Crystal & Symmetry & System & Functional & Remark & Result & lab value \\
\hline
FrLiHgTe2 & I-4m2 & - & r²SCAN & - & theoretical band-gap energy 1.0 eV & - \\
Cd4HgS3Te2 & R3m & - & PET-OMat-S (machine-learned potential) & - & single-crystal elastic constant C44 12.12 GPa; Voigt-Reuss-Hill Poisson ratio ν_VRH 0.345; longitudinal wave velocity of the polycrystalline aggregate 3.335 km/s; transverse wave speed c_T in a polycrystalline solid 1.620 km/s; Debye temperature (elastic) 174.1 K & - \\
CdPt2Si2 & C2/m & lattice parameters set to MgPt2Si2 values & r²SCAN & - & D(E) averaged from about 0.2 eV below to about 0.2 eV above E_F 0.311 states/eV per atom & - \\
Al3PAs2 & P3m1 & - & PET-OMAD-S (machine-learned potential) & - & single-crystal elastic constant C44 32.40 GPa; Voigt-Reuss-Hill Poisson ratio ν_VRH 0.279; calculated Vickers hardness (empirical relation) 5.640 GPa; longitudinal wave velocity of the polycrystalline aggregate 6.090 km/s; transverse wave speed c_T in a polycrystalline solid 3.371 km/s; Debye temperature (elastic) 398.8 K & - \\
MgAg2SiS4 & I-4 & - & r2SCAN+rVV10 & - & theoretical lowest direct bandgap 2.477 eV & - \\
TiCoAg & I4mm & - & PBEsol & - & incompressibility 155 GPa & - \\
ordered BaSn0.5Ge0.5O3 & P2_1 & - & r²SCAN & - & ΔH_f -2.4 eV atom⁻¹ & - \\
ordered Sc2Zr0.5Ti0.5In3 & I4/mmm & - & PBEsol & - & lowest ω_opt(Γ) (< 0 if imaginary) 71.44 1/cm & - \\
ZrPb & Cmcm & - & WC & doubtful & mean magnitude of the group velocity on the Fermi surface 3.132 10⁵ m/s & - \\
CoAl3 & Cmcm & - & r²SCAN & - & D(E) averaged from about 0.2 eV below to about 0.2 eV above E_F 0.423 states/eV per atom & - \\
ordered In0.75Al0.25As & P-43m & - & HISS & - & theoretical lowest direct bandgap 1.343 eV & - \\
BaNiSnSb & Cmcm & - & r²SCAN & - & theoretical band-gap energy 0.0 eV & - \\
Al2Se5 & C2/m & -2% [010] uniaxial strain & HSE06+D3(BJ) & - & total energy per atom referenced to zero strain 3.080 meV/atom; uniaxial stress (tension positive) -2.139 GPa & - \\
ordered Mg0.25Cd0.75S & R3m & - & r²SCAN & - & lowest ω_opt(Γ) (< 0 if imaginary) 34.44 1/cm & - \\
Ti3Se & Cmcm & - & PBEsol & without LO-TO splitting & highest phonon wavenumber at q = 0 (without LO–TO splitting) 304 1/cm & - \\
SrSn2As2 & C2/m & - & vdW-DF-cx & - & V/N 27 Å³/atom & SrSn2As2 (R3m): volume 27.27 Å³/atom (diffraction) \\